Within HSE06, Ca2LaPaO6 (No. 146) is found to have a calculated band gap of 5.4 eV.
Within HSE06, Ag3MoI2Cl6 (No. 12) is found to have a calculated band gap of 0.0 eV.
Na3Cr3TiS8 (No. 166) was studied in HSE06, where its calculated band gap equals 1.8 eV.
Within HSE06, Sr3Ge2P4 (No. 14) is found to have a calculated band gap of 1.5 eV.
Within GW (G0W0 from r2SCAN), Ga2GeSe (No. 122) is found to have a calculated band gap of 1.2 eV.
Within HSE06, Tl3PmTb2S6 (No. 12) (remark: 4f levels left out) is found to have a calculated band gap of 2.2 eV.
Ca3VN3 (Cmcm) was studied in HSE06, where its calculated band gap equals 1.9 eV.
Within HSE06, 2H-tungsten telluride is found to have a calculated band gap of 1.2 eV. In the lab, WTe2 (1T' monolayer, Pmn21) shows a band gap of 0.06 eV (monolayer, film, doped, ARPES).
platinum dinitrate (Pt(NO3)2) (No. 14) was studied in HSE06, where its calculated band gap equals 3.6 eV.
Within HSE06, K2MnBr6 (P21/c) is found to have a calculated band gap of 0.8 eV.
Within r2SCAN, Sc5NbRu6 (No. 71) is found to have a calculated band gap of 0.0 eV.
BaSrCu2Ge2 (No. 164) was studied in r2SCAN, where its calculated band gap equals 0.0 eV.